How well do first-principles methods describe Ag5IO6 (R-3c)?

Volume: expt.: 13.63 Å³/atom (diffraction) | calculated: HSE06 13.89 Å³/atom; r²SCAN 13.63 Å³/atom; LDA 12.79 Å³/atom; optB88-vdW 13.97 Å³/atom; vdW-DF3-opt2 13.68 Å³/atom; revTPSS 13.42 Å³/atom; revPBE+D3 13.71 Å³/atom; PBE0 13.87 Å³/atom; PBE+D3 13.72 Å³/atom; SCAN 13.55 Å³/atom; BLYP 15.18 Å³/atom; r²SCANh 13.58 Å³/atom; PBEsol 13.34 Å³/atom; PBE 14.25 Å³/atom
Lattice constant a: expt.: 5.937 Å (diffraction) | calculated: r²SCAN+D4 5.867 Å; rVV10 5.992 Å; LAK 6.036 Å; vdW-DF-cx 5.841 Å; PBE 5.998 Å; PBE0 5.964 Å; r²SCAN+D3 5.855 Å; HSE06 5.967 Å; B3LYP 6.076 Å; vdW-DF3-opt2 5.894 Å; PBEsol 5.833 Å; r²SCAN0 5.903 Å; LDA 5.74 Å; r²SCAN 5.889 Å
Band gap: expt.: 1.4 eV (optical) | calculated: PBEsol with ACBN0's U's, on the r²SCAN structure 0.50 eV; PBEsol 0.09 eV; PBE 0.11 eV; revTPSS 0.10 eV; LDA 0.10 eV; r²SCAN, corrected for spin-orbit coupling 0.31 eV; mBJ, on the r²SCAN structure 1.07 eV; optB86b-vdW 0.09 eV; vdW-DF3-opt2 0.08 eV; PBEsol-1/2, on the r²SCAN structure 0.97 eV; AM05 0.13 eV; B3LYP 1.44 eV; r²SCAN+rVV10 0.30 eV; HLE17, on the r²SCAN structure 0.47 eV
Lattice constant c: expt.: 32.147 Å (diffraction) | calculated: PBEsol 32.58 Å; HSE06+D3 32.25 Å; HSE06 32.44 Å; rev-vdW-DF2 32.84 Å; LAK 32.85 Å; revPBE 33.16 Å; vdW-DF3-opt2 32.73 Å; PBE+D3 32.81 Å; r²SCAN+D4 32.48 Å; B3LYP 32.9 Å; PBE 32.9 Å; r²SCAN 32.56 Å; PBE0 32.43 Å; LDA 32.27 Å